First-principles data

At the vdW-DF-cx level, the (111) surface of L12 NbCo3 (space group Pm-3m) (10.3 Å film) shows a work function of 4.6 eV.
At the MACE-MPA-0 (machine-learned potential) level, Cd2TeS (space group Cm, monoclinic) shows a mixing energy relative to CdS and CdTe in the P63mc structure of 20.41 meV per atom.
According to PBE+rVV10L, the (11-20) surface of PtSTe (space group P3m1) (5.8 Å film) (remark: doubtful: it includes the strain energy of another functional's geometry) has a specific surface energy of 0.9 J m⁻².
At the PBEsol level, AlIn4As3PSb (space group P1, triclinic) shows a ρ of 5.222 g cm⁻³, an average distance from each atom to its closest neighbor of 2.530 Å, an a-axis lattice constant of 6.039 Å, a b of 7.375 Å, a length of lattice vector c of 7.395 Å and an average distance d_avg from P to the 4 nearest atoms of 2.517 Å.
As measured, Ge2N2O (Cmc21) has a = 9.312, b = 5.755, c = 5.105 Å (time-of-flight neutron diffraction, on the paper's own axes). According to PBE, Ge2N2O (space group Cmc21, orthorhombic) has an a-axis lattice constant of 9.436 Å, a b of 5.843 Å, a length of lattice vector c of 5.182 Å, a ρ of 4.400 g cm⁻³, an average distance from each atom to its closest neighbor of 1.806 Å and a minimum distance between any two atoms of 1.782 Å.
At the PBEsol level, neutral antisite P on the Al sublattice (P_Al) in wurtzite aluminum phosphide (48-atom simulation cell, P-rich chemical potentials) shows an energy of formation of 1.6 eV.
According to r²SCAN, Ga substituting for Si (Ga_Si) (next to 4 C) in Si2CGe (space group P3m1, trigonal) (doped with 25% gallium) has an a-axis lattice constant of 3.434 Å, a length of lattice vector c of 12.15 Å, a doped-site bond distance d_avg, averaged over the 4 nearest neighbours of 2.085 Å and a relative change in volume per atom of 1.734 %.
As measured, LiH (Fm-3m) has a shear modulus of 35.9 GPa (polycrystal, 298 K, 6Li isotope, ultrasound), a Young's modulus of 79.3 GPa (polycrystal, 298 K, 7Li isotope, Voigt average of single-crystal constants, ultrasound), a C11 of 67.5 GPa (NaCl type, single crystal, 298 K, 7Li isotope, ultrasonic), a C12 of 15.4 GPa (single crystal, 298 K, 7Li isotope, adiabatic) and a C44 of 46.2 GPa (NaCl type, single crystal, 298 K, 7Li isotope, ultrasonic). At the r²SCAN+D4 level, LiH (space group Fm-3m) shows a GH of 45.40 GPa, an E_VRH of 96.23 GPa, a second-order elastic constant C11 of 85.08 GPa, a second-order elastic constant C12 of 12.12 GPa and a second-order elastic constant C44 of 52.54 GPa.